Calculated properties

* scheelite strontium tungsten oxide [I41/a]: PBEsol lattice parameter along the a axis 5.409 Å, lattice parameter c 11.844 Å [experiment: a = 5.4, c = 11.9 Å (tetragonal)]
* caesium manganese bromide (CsMnBr3) [P63/mmc]: revTPSS lattice parameter along the a axis 7.740 Å, lattice parameter c 6.449 Å [experiment: a = 7.618, c = 6.519 Å (powder X-ray diffraction)]
* BaV2O5(SeO3) [Pnma]: HSEsol lattice parameter along the a axis 13.951 Å, unit-cell parameter b 5.305 Å, lattice parameter c 8.927 Å [experiment: a = 13.929, b = 5.379, c = 8.985 Å (296 K, diffraction, on the paper's own axes)]
* Ba2SmInSe5 [Cmc21]: vdW-DF3-opt2 lattice parameter along the a axis 4.301 Å, unit-cell parameter b 18.828 Å, lattice parameter c 13.247 Å [experiment: a = 4.287, b = 18.805, c = 13.25 Å (153 K, diffraction, on the paper's own axes)]
* perovskite samarium scandium oxide: PBEsol lattice parameter along the a axis 5.744 Å, lattice parameter c 5.484 Å [experiment: a = 5.759, b = 7.963, c = 5.528 Å (orthorhombic perovskite, Pnma setting, powder X-ray diffraction, on the paper's own axes)]
* Fe2Mo3O8 [P63mc]: revTPSS lattice parameter along the a axis 5.775 Å, lattice parameter c 9.939 Å [experiment: a = 5.781, c = 10.06 Å (kamiokite)]
* GaV4S8 [F-43m]: RPBE lattice parameter along the a axis 9.851 Å [experiment: a = 9.665 Å (295 K, synchrotron powder X-ray diffraction)]
* rock-salt LiCl [Fm-3m]: PBEsol lattice parameter along the a axis 5.063 Å [experiment: a = 5.14 Å (298 K)]